Hf5ZrO6 in P-6, +1.5% shear strain between [1-100] and [0001] by SevenNet-0 (machine-learned potential) (remark: without LO-TO splitting) -> ω_max(Γ) 598 cm⁻¹
graphite (C) in P63/mmc, started as P63/mmc by r²SCAN+rVV10 (remark: without LO-TO splitting) -> ω_max(Γ) 1602 cm⁻¹; vs measured: highest zone-centre phonon 1588 cm⁻¹ (graphite, E1u infrared-active mode, infrared spectroscopy)
TiCu2Al in Fm-3m, +0.8% biaxial strain in the (001) plane by DFT (PBEsol) (remark: without LO-TO splitting) -> ω_max(Γ) 299 cm⁻¹
CdZn2HgSSe3 in Cm, monoclinic, ε_biax = +1.5% in the (001) plane, all other strains zero by HSE06 hybrid DFT (remark: without LO-TO splitting) -> ω_max(Γ) 257 cm⁻¹
Sn2AgCu2 in P-3m1, trigonal by DFT (PBEsol) (remark: without LO-TO splitting) -> ω_max(Γ) 174 cm⁻¹
HfTiGe2Si2 in C2 by PET-OMAD-S (machine-learned potential) (remark: without LO-TO splitting) -> ω_max(Γ) 357 cm⁻¹
Cu3S2 in R32, rhombohedral, cell parameters taken from Pd3S2 by MACE-MPA-0 (machine-learned potential) (remark: without LO-TO splitting) -> ω_max(Γ) 234 cm⁻¹
GaAuNi2 in P4/mmm, tetragonal, +2.4% (001) biaxial strain by DFT (PBEsol) (remark: without LO-TO splitting) -> ω_max(Γ) 237 cm⁻¹
β-silver aluminate by HSE06 hybrid DFT (remark: without LO-TO splitting) -> ω_max(Γ) 866 cm⁻¹; vs measured: AgAlO2 (3-layer polytype, R-3m): highest zone-centre phonon 711 cm⁻¹ (powder, Raman)
FeTi4 in I4/m, tetragonal, at 12 GPa by HSE06 hybrid DFT (remark: without LO-TO splitting) -> ω_max(Γ) 336 cm⁻¹
NbTaSb2O10 in Amm2, orthorhombic by DFT (PBEsol) (remark: without LO-TO splitting) -> ω_max(Γ) 955 cm⁻¹
ScAlPAs in R3m, +1% biaxial strain in the (11-20) plane by DFT (PBEsol) (remark: without LO-TO splitting) -> ω_max(Γ) 409 cm⁻¹
RuHf2 in P-3m1, trigonal by DFT (PBEsol) (remark: without LO-TO splitting) -> ω_max(Γ) 174 cm⁻¹
MgPb4S5 in R-3m, rhombohedral, at 1 GPa by HSE06 hybrid DFT (remark: without LO-TO splitting) -> ω_max(Γ) 292 cm⁻¹
Mg2BaP2 in I4/mmm, tetragonal by DFT (PBEsol) (remark: without LO-TO splitting) -> ω_max(Γ) 343 cm⁻¹
Pd3Cr in Pm-3m, cubic, cell parameters taken from CrRh3 by rVV10 (remark: without LO-TO splitting) -> ω_max(Γ) 258 cm⁻¹
GaInO3 in Cmc21, orthorhombic by HSE06+D3(BJ) (remark: without LO-TO splitting) -> ω_max(Γ) 742 cm⁻¹
ZnMg2O3 in Immm, orthorhombic by r²SCAN+D3(BJ) (remark: without LO-TO splitting) -> ω_max(Γ) 514 cm⁻¹
stannite copper zinc germanium selenide in I-42m, tetragonal, +5.4% [001]/[100] shear strain by CHGNet 0.3.0+D3(BJ) (machine-learned potential) (remark: without LO-TO splitting) -> ω_max(Γ) 203 cm⁻¹
β-Mg2P2O7 in C2/m by DFT (PBEsol) (remark: without LO-TO splitting) -> ω_max(Γ) 1111 cm⁻¹
RhRbF6 in R-3m, rhombohedral by DFT (PBEsol) (remark: without LO-TO splitting) -> ω_max(Γ) 635 cm⁻¹
Na2InGaS4 in I-4 by DFT-LDA (remark: without LO-TO splitting) -> ω_max(Γ) 363 cm⁻¹
POFCl2 in P21/c, monoclinic, at 2 GPa by rVV10 (remark: without LO-TO splitting) -> ω_max(Γ) 1257 cm⁻¹
Ru3Co in C2/m, monoclinic by HSE06 hybrid DFT (remark: without LO-TO splitting) -> ω_max(Γ) 251 cm⁻¹